In the lab, Bi2Te1.5S1.5 (alloy, R-3m) shows a band gap of 0.2 eV (ARPES at 10-80 K). Within HSE06 with spin-orbit coupling, Bi₄Te₃S₃ [R3̄m] is found to have a calculated energy band gap of 0.09 eV. Within HSE, SrLaNiRuO₆ [Cm] is found to have a calculated energy band gap of 2.64 eV. the Zr-Au-Zn compound ZrAuZn₄ [P6/mmm] was studied in r²SCAN, where its calculated energy band gap equals 0.00 eV. Within r2SCAN+rVV10, SrBe(AsO4)F [Cc] is found to have a calculated energy band gap of 5.16 eV. the sodium lithium selenide NaLiSe [Pnma] was studied in DD-r2SCANH with spin-orbit coupling, where its calculated energy band gap equals 4.51 eV. the lead selenide Pb₆Se₅ [C2/m] was studied in HSE06 with spin-orbit coupling, where its calculated energy band gap equals 0.00 eV. Within r2SCAN0, the barium strontium zinc oxide Ba₂₄Sr₁₁ZnO₃₆ [Pm] is found to have a calculated energy band gap of 4.58 eV. Within HSE, CuSbTe [Pnma] is found to have a calculated energy band gap of 0.34 eV. Within GW (G0W0 from r2SCAN), C6O10N10F2 [P21/c] is found to have a calculated energy band gap of 5.48 eV. Within HSE, GeCl₂F₂ [C2/c] is found to have a calculated energy band gap of 6.14 eV. Within r²SCAN, the Ti-Ir-Ga compound Ti₆IrGa [Pm3̄] is found to have a calculated energy band gap of 0.00 eV. Within HSE, Ca3MgSi2O8 [P21/c] is found to have a calculated energy band gap of 6.81 eV. Experimentally, SrTiN2 (P4/nmm) has a band gap of 1.63 eV (polycrystal, optical absorption edge). Within r2SCANh, the strontium titanium nitride SrTiN₂ [P4/nmm] is found to have a calculated energy band gap of 1.86 eV. Within HSE, CuAl₂AsSe₂ [I4̄m2] is found to have a calculated energy band gap of 1.85 eV. Within HSE, Al15TiW8O48 [P312] is found to have a calculated energy band gap of 1.11 eV. In₄Se₃S₂ [C2/m] was studied in r2SCANh, where its calculated energy band gap equals 0.00 eV.